Calculated properties

CoCu3Al4 (Cmmm, No. 65); MACE-MPA-0 (machine-learned potential); shear modulus (Hill average) 38.88 GPa; Young's modulus (Hill average) 106.6 GPa; Poisson's ratio (Hill average) 0.370; longitudinal speed of sound in a polycrystal 5.687 km/s; transverse speed of sound in a polycrystal 2.579 km/s; elastic Debye temperature 371.1 K
Sr2HfPtO6 (C2/m, No. 12), at 5 GPa; PBEsol; volume 12.4 Å³ per atom
Cs2LiIrO6 (Fm-3m); TASK; mean electron mass 1.11 electron masses
Cd5Se4Te (R3m, No. 160); GAM; energy of formation -0.50 eV per atom
In5P2Bi2Sb (C2, No. 5); MACE-MPA-0 (machine-learned potential) (remark: without LO-TO splitting); top optical phonon 283 cm⁻¹
Ba3Au2Zn2P4 (P-3m1, No. 164), -3% biaxial strain in the (0001) plane; r2SCAN (remark: doubtful); energy relative to the unstrained cell 18.86 meV/atom
CrSeS (P3m1, No. 156), on the lattice of VSeS; rev-vdW-DF2; elastic constant C12 43.21 GPa; elastic constant C13 25.32 GPa; elastic constant C33 32.45 GPa; elastic constant C44 12.37 GPa; largest spin moment on one atom 2.269 μB; Poisson's ratio (Hill average) 0.287
IrCu4Al7 (Cmm2, No. 35), at 16 GPa; BLYP; density of states within about 0.4 eV of the Fermi level 0.299 states/eV per atom
tetragonal Mo2N; LDA; energy of formation -0.55 eV per atom [observed: formation enthalpy = -0.283 eV per atom (at 298 K, by combustion calorimetry)]
MnFe6 (C2/m, No. 12), +3% uniaxial strain along [010]; N12 (remark: not the ground state; doubtful); density of states within about 0.2 eV of the Fermi level 1.573 states/eV per atom; spin polarisation near the Fermi level -0.44 %; largest spin moment on one atom 1.228 μB
KP6 (Pm-3m, No. 221); PET-OMAD-S (machine-learned potential); volume 28.2 Å³ per atom
LiSc2NbO6 (P2_1/c, No. 14); r2SCAN; mean electron mass 1.43 electron masses
Ir4Rh2NiAl7 (C2/m); HISS; calculated band gap 0.00 eV
Hg2Pt2Ga (Immm, No. 71); PBEsol; volume 18.4 Å³ per atom
YTaN2O (P4mm), at 10 GPa; HSE12s+SOC; elastic Debye temperature 431.5 K
Mg3HgAu2 (P4/mmm, No. 123), on the lattice of Mg3IrAu2; PET-OMat-S (machine-learned potential); elastic constant C44 64.13 GPa; Poisson's ratio (Hill average) 0.359; longitudinal speed of sound in a polycrystal 3.873 km/s; transverse speed of sound in a polycrystal 1.818 km/s; elastic Debye temperature 237.0 K
Rh2Cu7 (P-31m, No. 162); PBEsol; density of states within about 0.2 eV of the Fermi level 0.500 states/eV per atom; shear modulus (Hill average) 76.04 GPa; Young's modulus (Hill average) 201.8 GPa; elastic constant C11 332.8 GPa; elastic constant C12 142.9 GPa; elastic constant C13 116.8 GPa
Pb3Nb2ZrO9 (P-3m1, No. 164); MACE-MPA-0 (machine-learned potential); bulk modulus 151 GPa
PtZn8 (I4/mmm, No. 139); PBEsol; bulk modulus 115 GPa
CdZnSeTe (R3m, No. 160); r2SCAN; volume 28.7 Å³ per atom
Mg2Ga2Te2Se3 (P-3m1, No. 164); r2SCAN+D3(BJ); density 4.951 g/cm³; mean distance to the nearest neighbour 2.602 Å; lattice constant a 3.986 Å; lattice constant c 16.58 Å; mean distance from the Te site to its first shell of neighbours 2.512 Å
Ga2STe2 (Imm2, No. 44), +0.75% biaxial strain in the (100) plane; PBEsol; mean electron mass 0.30 electron masses
Ba2ZnSeO6 (Fm-3m, No. 225), +2.4% uniaxial strain along [001]; HSE06; calculated smallest direct gap 1.352 eV; energy relative to the unstrained cell 1.285 meV/atom; uniaxial stress, positive in tension 1.491 GPa
high-temperature BaSiO3, -1.2% biaxial strain in the (001) plane; rigid-ion Morse (force field); energy relative to the unstrained cell 1.547 meV/atom; mean in-plane stress, positive in tension -1.265 GPa